Within rSCAN, HfO2 in P42/nmc is found to have a calculated minimum direct band gap of 4.909 eV. Measurements on HfO2 (monoclinic, P21/c) find a smallest direct gap of 5.61 eV (powder, 300 K, diffuse reflectance).
Ba2PtZnN in No. 123 was studied in HSE06 hybrid DFT, where its calculated Eg equals 0.00 eV.
Sr6S5Se in No. 12 ((001) biaxial strain, ε = +1.5%) was studied in DFT (PBEsol), where its lowest optical phonon frequency at Γ (imaginary shown as negative) equals 93.40 cm^-1.
Within r2SCAN meta-GGA, TiNbC2 in No. 25 is found to have a ρ_calc of 6.090 g/cm^3, a ⟨dNN⟩ of 2.239 Å, a unit-cell edge length a of 2.793 Å, a cell parameter along the b axis of 3.047 Å, a unit cell dimension c of 5.280 Å and a ⟨d⟩ from the Ti site to its 6 NNs of 2.249 Å.